Task: estimate the DFT-r2SCAN result for CoIr<sub>2</sub>Ni<sub>5</sub>Si<sub>8</sub> [No. 6].
Answer: average volume per atom 12.5 A^3/atom

Task: estimate the DFT-PBE result for CaGa<sub>2</sub> [No. 166].
Answer: total DOS at the Fermi energy 0.654 states/eV per atom

Q: What does MACE-MPA-0 (machine-learned potential) give for multilayer Ti<sub>3</sub>C<sub>2</sub> MXene?
A: The average volume per atom is 12.6 A^3/atom.

Q: What does DFT-PBEsol give for TaCoAl [Cmmm] (at 4.5 GPa)?
A: The average volume per atom is 13.6 A^3/atom.

Q: What does PW91 give for GaAlN<sub>2</sub> [No. 33]?
A: The computed electronic band gap is 3.16 eV.

Q: What does revPBE give for HfSn<sub>3</sub>O<sub>8</sub> [No. 111] (pressurized to 6 GPa)?
A: The average volume per atom is 11.7 A^3/atom.

Task: estimate the r2SCAN+rVV10 result for VPt<sub>2</sub>S<sub>6</sub> [No. 12] (cell parameters taken from VPt<sub>2</sub>Se<sub>6</sub>).
Answer: computed electronic band gap 0.00 eV

Q: What does rev-vdW-DF2 give for SnHgS2 [P4mm] (remark: doubtful)?
A: The DOS within ~0.2 eV of E<sub>F</sub> is 0.207 states/eV per atom.

Task: estimate the PET-OMAD-S+D3(BJ) (machine-learned potential) result for InBAsP [No. 31] ((001) in-plane biaxial strain of -1.6%).
Answer: strain-induced change in total energy 4.529 meV atom⁻¹ and mean biaxial stress (tension positive) -2.517 GPa

Q: What does PET-OMAD-S (machine-learned potential) give for HfZrSi<sub>2</sub>O<sub>8</sub> [No. 21] (uniaxially strained by -1% along [100]) (remark: without LO-TO splitting)?
A: The highest optical phonon frequency at Γ is 891 cm⁻¹.
In the lab, unstrained HfZrSi2O8 (alloy, I41/amd) shows a highest zone-centre phonon of 1014 cm⁻¹ (Raman spectroscopy).

Q: What does DFT-r2SCAN give for Y2Sc2AlInN6 [P2/m] (-1.5% biaxial strain in the (001) plane)?
A: The strain-induced change in total energy is 8.269 meV atom⁻¹ and the mean biaxial stress (tension positive) is -7.045 GPa.

Task: estimate the DFT (LDA) result for Ge<sub>2</sub>SbGaTe<sub>5</sub> [No. 156] (P3m1 configuration, 30% heteroatomic pairs).
Answer: DOS within ~0.4 eV of E<sub>F</sub> 0.386 states/eV per atom

Q: What does rigid-ion Morse (force field) give for GeSi<sub>2</sub>O<sub>6</sub> [No. 21] ((001) in-plane biaxial strain of -0.5%)?
A: The average volume per atom is 14.8 A^3/atom.

Q: What does DFT-PBE give for rutile HfO2 [P42/mnm] (at 6 GPa)?
A: The relative volume variation is -2.655 %.

Q: What does DFT-PBEsol give for perovskite-type RbNbO3 [Amm2] (remark: without LO-TO splitting)?
A: The highest optical phonon frequency at Γ is 593 cm⁻¹.

Q: What does HSE06@PBE give for a 2D sheet of gallium(II) sulfide (GaS)?
A: The ionization potential (IP) is 6.80 eV.